crystal & space group & case & lab value & method & remark & result \\
\hline
intermetallic CaYPt$_2$ & P4/mmm, No. 123 & - & - & OFR2 & - & DOS near E$_F$ (about ±0.2 eV) 0.422 states/eV per atom; mean magnitude of the group velocity on the Fermi surface 7.018 10⁵ m/s \\
ordered MgS$_{0.25}$Se$_{0.75}$ & Cm, No. 8 & - & - & DFT-LDA & doubtful: it includes the strain energy of another functional's geometry & ΔH$_f$ -1.30 eV per atom \\
Sn$_2$CN$_4$ & Aea2, No. 41 & +2.4% uniaxial strain parallel to [001] & - & HSE06 hybrid DFT & - & calculated E$_g$ 2.81 eV \\
K$_3$ClBr$_2$ & P$\bar{3}$m1, No. 164 & pressurized to 2 GPa & - & WC & - & calculated E$_g$^dir 4.671 eV \\
AsSeCl & C2/m & - & - & HSE06+D3(BJ) & - & lowest zone-center optical phonon frequency (negative if imaginary) 48.88 1/cm \\
CuIn$_3$N$_2$S$_2$ & P$\bar{4}$m2, No. 115 & - & - & DFT (PBEsol) & without LO-TO splitting & highest Γ-point phonon frequency 501 1/cm \\
CsAlF$_4$ (caesium tetrafluoroaluminate) & P4/mmm, No. 123 & at the lattice parameters of RbAlF$_4$ & - & DFT (PBEsol) & - & lowest zone-center optical phonon frequency (negative if imaginary) 92.85 1/cm \\
potassium indium bromide K$_3$In$_2$Br$_5$ & I4/mmm, No. 139 & shear strain of +2.25% between the [110] and [001] directions & - & r²SCAN+SOC & - & strain energy E$_s$ 0.200 meV atom⁻¹; tangential stress 0.079 GPa \\
strontium nickel chloride SrNiCl$_6$ & R$\bar{3}$m, No. 166 & - & - & DFT (PBEsol) & - & VRH shear modulus G 9.61 GPa; polycrystalline Young's modulus (Hill) 24.46 GPa; C$_{11}$ 16.85 GPa; C$_{12}$ 9.08 GPa; C$_{13}$ 21.39 GPa; C$_{33}$ 80.67 GPa \\
WHfVO6 & P312 & - & - & DFT (PBEsol) & not the ground state; without LO-TO splitting & highest Γ-point phonon frequency 715 1/cm \\
intermetallic LaAg$_2$ZnIn & Cmcm, No. 63 & - & - & r2SCAN meta-GGA & doubtful: the cell and its end members may not have kept one structure & LaAg$_2$Zn$_2$–LaAg$_2$In$_2$ mixing energy (I4/mmm endmembers as reference) 0.666 meV atom⁻¹ \\
HgGaAlS3Se & P1 & -3% biaxial strain in the (010) plane, other dimensions held & - & HISS & - & calculated E$_g$^dir 3.092 eV \\
CaMgVI6 & P312 & -1% biaxial strain in the (0001) plane & - & rVV10 & - & lowest zone-center optical phonon frequency (negative if imaginary) 44.47 1/cm \\
Ag2InGaTeSe3 & P1 & - & - & HISS & - & bulk elastic modulus 52 GPa \\
calcium gallium silicide CaGaSi & Pmmm, No. 47 & - & - & DFT (PBEsol) & - & DOS near E$_F$ (about ±0.2 eV) 0.351 states/eV per atom; directionally averaged bare plasma frequency 4.365 eV; direction-averaged ρλ 18.61 10⁻¹⁶ Ω m² \\
ordered PbGe$_{0.5}$Si$_{2.5}$ & P3m1, No. 156 & - & - & DFT (PBEsol) & - & cell volume per atom 24.6 Å³/atom \\
W₃NbGeSi₇ & P4mm & - & - & DFT (PBEsol) & - & cell volume per atom 13.8 Å³/atom \\
Cu$_3$VSSe$_3$ & R3m, No. 160 & - & - & PBEsol+U & - & directional harmonic mean hole mass ⟨1/m$_h$*⟩⁻¹ 0.568 m_0 \\
InMnGaF6 & P312 & -3% biaxial strain in the (0001) plane & - & HSE06 hybrid DFT & without LO-TO splitting & highest Γ-point phonon frequency 517 1/cm \\
intermetallic ZrVZn & P4/nmm, No. 129 & pressurized to 2.5 GPa & - & HSEsol & - & DOS near E$_F$ (about ±0.2 eV) 0.669 states/eV per atom \\
ordered Ba$_{0.8}$Ca$_{0.2}$Te & I4/mmm, No. 139 & - & - & DFT-LDA & - & calculated E$_g$ 1.39 eV \\
strontium tungsten sulfide SrWS$_4$ & I4$_1$/a, No. 88 & - & - & HSE06 hybrid DFT & - & theoretical density 4.154 g/cm^3; avg. NN distance r$_{NN}$ 2.339 Å; unit-cell parameter a 6.355 Å; lattice parameter c 15.82 Å; avg. NN distance at the Sr site (8 neighbors) 3.166 Å \\
gold indium antimonide Au$_2$In$_3$Sb & R3m, No. 160 & - & - & HSE06 hybrid DFT & - & calculated E$_g$ 0.00 eV \\
NbRuBi & F-43m & - & - & DFT (PBEsol) & - & directional harmonic mean hole mass ⟨1/m$_h$*⟩⁻¹ 0.649 m_0; VRH shear modulus G 52.67 GPa; polycrystalline Young's modulus (Hill) 143.0 GPa; C$_{11}$ 253.1 GPa; C$_{12}$ 124.0 GPa \\
BTe & Fmm2, No. 42 & - & - & HSE06+D3 & - & cell volume per atom 20.9 Å³/atom \\
Zr$_4$CN$_3$ & R$\bar{3}$m, No. 166 & pressurized to 3 GPa & - & AM05 & - & DOS near E$_F$ (about ±0.2 eV) 0.303 states/eV per atom \\
pyrochlore Lu$_2$V$_2$O$_7$ & Fd$\bar{3}$m, No. 227 & - & net moment = 0.176 μB/atom (at 5 K, by magnetisation measurements, on a polycrystal) & AM05 & - & total magnetic moment per atom 0.18 μB per atom \\
intermetallic Ta$_3$Ni$_2$ & I4/mmm, No. 139 & - & - & BEEF-vdW & - & DOS near E$_F$ (about ±0.2 eV) 0.773 states/eV per atom; VRH shear modulus G 59.38 GPa; polycrystalline Young's modulus (Hill) 162.2 GPa; C$_{11}$ 240.2 GPa; C$_{12}$ 205.8 GPa; C$_{13}$ 165.5 GPa \\
zirconium tungsten cobalt silicide ZrWCoSi$_2$ & I$\bar{4}$m2, No. 119 & -1.5% (110) biaxial strain & - & SevenNet-l3i5 (machine-learned potential) & without LO-TO splitting & highest Γ-point phonon frequency 524 1/cm \\
HfZr2O6 & Cm & - & - & SevenNet-l3i5 (machine-learned potential) & - & ΔH$_f$ -3.33 eV per atom \\
BiAs$_3$S$_6$ & P2$_1$/m, No. 11 & - & - & DFT-LDA & - & directional harmonic mean hole mass ⟨1/m$_h$*⟩⁻¹ 0.766 m_0 \\
gallium bismuth chloride GaBiCl$_6$ & P312, No. 149 & - & - & HSE06+D3 & - & lowest zone-center optical phonon frequency (negative if imaginary) 23.59 1/cm \\